DFT results

Calculations on MgPb3S3Se [R3m] (+1.5% biaxial strain in the (0001) plane) with BLYP yield an average volume per atom of 27.9 A^3/atom.

Calculations on SiP [P-3m1] with rev-vdW-DF2 yield an average volume per atom of 20.5 A^3/atom. When SiP (Cmc21) is measured, the volume is 20.64 Å³/atom (293 K, diffraction).

With EAM (force field), we obtain for AlNi2Cu5 [C2/m] (at 20 GPa) an average volume per atom of 10.6 A^3/atom.

With Stillinger-Weber (force field), we obtain for ZnCdHg3S2Te3 [Pm] an average volume per atom of 28.7 A^3/atom.

With PBEsol, we obtain for Sr2TeSe2 [I4/mmm] (at 3 GPa) an average volume per atom of 27.7 A^3/atom.

Calculations on Xe [P63/mmc] with HSE06+D3 (remark: doubtful: the cell may not be fully relaxed) yield an average volume per atom of 72.0 A^3/atom.

With PET-OMAD-S (machine-learned potential), we obtain for CdZrN2 [I41/amd] (+1.5% uniaxial strain along [001]) an average volume per atom of 12.7 A^3/atom.

With HSE06, we obtain for Ni3C [P6322] an average volume per atom of 9.5 A^3/atom.